{"compound": "rhombohedral tungsten(IV) sulfide", "system": "freestanding sheet, 3L", "method": "HSE06@PBE", "remark": "doubtful", "ionization potential (IP) [eV]": 5.2, "experiment": "WS2 (R3m): ionisation energy 5.74 eV (film, 1 layer)"}
{"compound": "orthorhombic ScHO₂", "space_group": "#36", "system": "freestanding sheet, 2L", "method": "optB88-vdW", "ionization potential (IP) [eV]": 5.6}